Calculated properties

- RbCs₅Br₆ [P2/m, monoclinic]: PET-MAD-S 1.6 (machine-learned potential) K_0 14 GPa
- GaSb: PET-MAD-S 1.6 (machine-learned potential) K_0 49 GPa [measured: bulk modulus 57 GPa (zincblende)]
- Co₆WTa [P4/mmm, tetragonal]: PET-OMat-S (machine-learned potential) K_0 234 GPa
- GaAlS₃ [R32, rhombohedral]: MACE-MPA-0 (machine-learned potential) K_0 91 GPa
- Sn9Si7 [Pm]: PET-MAD-S 1.6 (machine-learned potential) K_0 54 GPa
- ZnPb₃Te₄ [R3̄m, rhombohedral]: GFN1-xTB (tight binding) K_0 78 GPa
- TaVC2 [P-6m2]: PET-OMat-S (machine-learned potential) K_0 232 GPa
- Hf3Nb5N8 [Fmm2]: MACE-MPA-0 (machine-learned potential) K_0 326 GPa
- AlInSb₂ [P3m1, trigonal]: DFT (PBE) K_0 41 GPa
- γ-InSe: r2SCAN+D3(BJ)-ATM K_0 26 GPa [measured: bulk modulus 24 GPa (3-layer polytype, single crystal, single-crystal X-ray diffraction under pressure)]
- Sn₂ZnCdO₆ [R3, rhombohedral]: MACE-MPA-0 (machine-learned potential) K_0 129 GPa
- Cu: PET-OMat-S (machine-learned potential) K_0 145 GPa [measured: bulk modulus 140 GPa (cold-drawn)]
- BiAgLi₂ [Fm3̄m, cubic], with the lattice vectors of Li₂AgSn: PET-OMAD-S (machine-learned potential) K_0 62 GPa
- Hf₂Si₂Ge₃C [Fmm2, orthorhombic]: PET-OMat-S (machine-learned potential) K_0 84 GPa
- Al2NP [R3m]: MACE-MPA-0 (machine-learned potential) K_0 113 GPa
- delta-TaN [Fm3̄m, cubic]: MS2 K_0 360 GPa [measured: TaN (phase not stated): bulk modulus 288 GPa]
- Ga₄Se₃S [P3m1, trigonal]: PET-MAD-S 1.6+D3(BJ) (machine-learned potential) K_0 36 GPa
- CoMnTe₂ [P3̄m1, trigonal]: PET-OMat-S (machine-learned potential) K_0 51 GPa
- CdZn2Te3 [P3m1]: DFT-LDA K_0 51 GPa
- AlGa₂In₃P₆ [C222, orthorhombic], with the lattice vectors of In₃Ga₂AlAs₆: PET-OMAD-S (machine-learned potential) K_0 42 GPa
- W5SnSi9 [Fmm2]: PET-OMat-S (machine-learned potential) K_0 203 GPa
- Bi₂Mg₂Ba [P3̄m1, trigonal]: SevenNet-l3i5 (machine-learned potential) K_0 32 GPa
- Hg₂Cd₅S₇ [R3m, rhombohedral]: PET-OMat-S (machine-learned potential) K_0 52 GPa
- GaAlAsBi [Pmm2, orthorhombic]: PET-OMAD-S (machine-learned potential) K_0 51 GPa